Calculations on MgHf2Pt4Zn [R-3m] (+2.4% uniaxial strain along [0001]) with PBEsol yield a mean atomic volume of 16.5 Å³/atom.

Calculations on Cu4PtCo2 [Imm2, #44] with EAM (force field) yield a frequency of the lowest Γ-point optical mode (negative values denote imaginary frequencies) of 51.91 cm-1.

Calculations on Ga5Sb3N5As3 [Pm, #6] (lattice fixed to that of Ga5Al3N5As3) with r2SCAN-L yield a DOS near EF (about ±0.4 eV) of 0.260 states/eV per atom.

With r²SCAN, we obtain for CuAgIr4 [Amm2, #38] a DOS near EF (about ±0.2 eV) of 1.121 states/eV per atom, a polycrystalline shear modulus in the Voigt-Reuss-Hill approximation of 91.45 GPa, a Young's modulus E in the Hill approximation of 245.2 GPa, a Poisson's ratio (Voigt–Reuss–Hill average) of 0.341, a longitudinal acoustic velocity (polycrystalline average) of 4.561 km/s and a transverse sound velocity vt of the polycrystalline aggregate of 2.241 km/s.

With PET-MAD-S 1.6 (machine-learned potential), we obtain for Sn3GeSi10 [R3m, #160] a single-crystal elastic constant C44 of 31.84 GPa, a Poisson's ratio (Voigt–Reuss–Hill average) of 0.271, an empirical Vickers hardness estimate of 5.849 GPa, a longitudinal acoustic velocity (polycrystalline average) of 5.835 km/s, a transverse sound velocity vt of the polycrystalline aggregate of 3.271 km/s and a Debye temperature from elastic constants of 379.8 K.

With MEAM (force field), we obtain for L12 Pt3Ti [Pm-3m, #221] (ε_[110] = -3%, uniaxial) a mean atomic volume of 15.2 Å³/atom. In experiments on unstrained Pt3Ti (Pm-3m), the volume is 14.80 Å³/atom (diffraction).

With r²SCAN, we obtain for Co3Ta [P6_3/mmc, #194] an enthalpy of formation of -0.07 eV atom⁻¹.

With LDA, we obtain for C2H7N3O2 [P-1, #2] (P = 4 GPa) a calculated lowest direct bandgap of 3.402 eV.